{"compound": "C₁₀H₁₀F₆IN₂P", "space_group": "C2/m, #12", "method": "r2SCAN+D4", "volume [Å³ per atom]": 12, "expt.": "volume = 12.43 Å³/atom (170 K, diffraction)"}
{"compound": "C5H6O2", "space_group": "P21/c", "method": "rVV10", "remark": "without LO-TO splitting", "ω_max(Γ) [cm⁻¹]": 3120}
{"compound": "AlCo₂Cu₅", "space_group": "C2/m, #12", "method": "EAM (force field)", "minimum optical phonon frequency ω_min at the Γ point (imaginary modes negative) [cm⁻¹]": 99.31}
{"compound": "TaSn2PtS8", "space_group": "P3m1", "system": "on the lattice of TaSn2PtSe8", "method": "rev-vdW-DF2", "DOS within ~0.4 eV of E_F [states/eV per atom]": 0.253}
{"compound": "SrCa₅Se₆", "space_group": "C2/m, #12", "method": "vdW-DF2", "remark": "doubtful: it includes the strain energy of another functional's geometry", "enthalpy of formation [eV atom⁻¹]": -2.3}
{"compound": "Mg₃ZnSe₂Te₂", "space_group": "Pmm2, #25", "method": "r2SCAN+SOC", "computed VBM–CBM gap [eV]": 2.0}
{"compound": "pseudobrookite-type Ga₂TiO₅", "method": "DFT-PBEsol", "enthalpy of formation [eV atom⁻¹]": -2.4}
{"compound": "CaLaAuCu", "space_group": "F4̄3m, #216", "method": "RPA@r2SCAN", "remark": "doubtful: it includes the strain energy of another functional's geometry", "enthalpy of formation [eV atom⁻¹]": -0.4}
{"compound": "Fe₃Ni₅", "space_group": "R3̄m, #166", "system": "under biaxial strain of +1.6% in the (0001) plane", "method": "DFT-r2SCAN", "magnetic moment per atom [μ_B/atom]": 1.5}
{"compound": "ZnCoC₄N₄Se₄", "space_group": "I4̄, #82", "method": "DFT-PBEsol", "remark": "doubtful", "electron effective mass [m_0]": 3.16}
{"compound": "NiZnCl₆", "space_group": "R3̄, #148", "method": "DFT-r2SCAN", "theoretical density [g/cm³]": 3.455, "average nearest-neighbor distance [Å]": 2.270, "a-axis length [Å]": 5.929, "unit-cell edge length c [Å]": 15.95, "mean Zn-site bond distance (CN = 6) [Å]": 2.455}
{"compound": "TiNb₂Sn", "space_group": "P4₂/mmc, #131", "method": "HISS", "DOS within ~0.2 eV of E_F [states/eV per atom]": 0.746}
{"compound": "enargite-type Cu₃PSe₄", "method": "DFT-PBEsol", "enthalpy of formation [eV atom⁻¹]": -0.1}
{"compound": "MgCu₂WN₄", "space_group": "I4̄2m, #121", "system": "-3% uniaxial strain parallel to [100]", "method": "DFT-PBEsol", "DOS within ~0.2 eV of E_F [states/eV per atom]": 0.645, "strain energy [meV per atom]": 2.489, "uniaxial stress σ (positive in tension) [GPa]": -2.205}
{"compound": "Ho₂CN₂O₂", "space_group": "P3̄m1, #164", "method": "DFT-PBEsol", "enthalpy of formation [eV atom⁻¹]": -2.1}
{"compound": "Bi₄Se₃", "space_group": "C2/m, #12", "method": "DFT-HSE06", "computed VBM–CBM gap [eV]": 0.0}
{"compound": "ZrFe₂Sn", "space_group": "Fm3̄m, #225", "method": "DFT-PBEsol", "longitudinal acoustic velocity (polycrystalline average) [km/s]": 6.024, "polycrystalline transverse sound velocity [km/s]": 3.416, "θ_D from the mean sound velocity [K]": 462.7}
{"compound": "C54 TiGe₂", "space_group": "Fddd, #70", "method": "DFT-r2SCAN", "largest Ge–ligand distance in the first coordination shell [Å]": 2.911}
{"compound": "V₂WO₈", "space_group": "P1, #1", "method": "DFT-PBEsol", "enthalpy of formation [eV atom⁻¹]": -2.3}
{"compound": "K₂Ge₂Se₅", "space_group": "P2₁/c, #14", "method": "vdW-DF-C09", "electron effective mass [m_0]": 0.36}
{"compound": "K4CdAsP", "space_group": "R3m", "system": "on the lattice of K4ZnAsP", "method": "DFT-PBEsol", "computed VBM–CBM gap [eV]": 0.9}
{"compound": "Ni₂Ge", "space_group": "P4/nmm, #129", "system": "under biaxial strain of -2% in the (001) plane", "method": "MS0", "remark": "doubtful: the average over energy may be far from the value at the Fermi level itself, and can even change the other way", "DOS within ~0.2 eV of E_F [states/eV per atom]": 0.307}
{"compound": "C₂₈H₂₂O₂S₄", "space_group": "P2₁/c, #14", "system": "under 2 GPa pressure", "method": "r2SCAN+D3(BJ)", "remark": "doubtful: two programs disagree under rVV10", "b lattice parameter [Å]": 5.194, "expt.": "C28H22O2S4 (P21/c): a = 10.771, b = 5.514, c = 20.877 Å (single crystal, 293 K, single-crystal X-ray diffraction, on the paper's own axes)"}
{"compound": "ZrFeCo₄", "space_group": "F4̄3m, #216", "system": "under biaxial strain of -1.2% in the (001) plane", "method": "DFT-PBEsol", "DOS within ~0.2 eV of E_F [states/eV per atom]": 1.094, "spin polarisation near the Fermi level [%]": -62.29, "maximum local spin moment [μ_B]": 2.743, "E_MAE (easy axis > 0) [meV per atom]": 0.029, "uniaxial magnetocrystalline anisotropy constant K_u (positive for easy axis) [MJ/m³]": 0.387, "orbital magnetic moment of the most magnetic element [μ_B]": 0.077}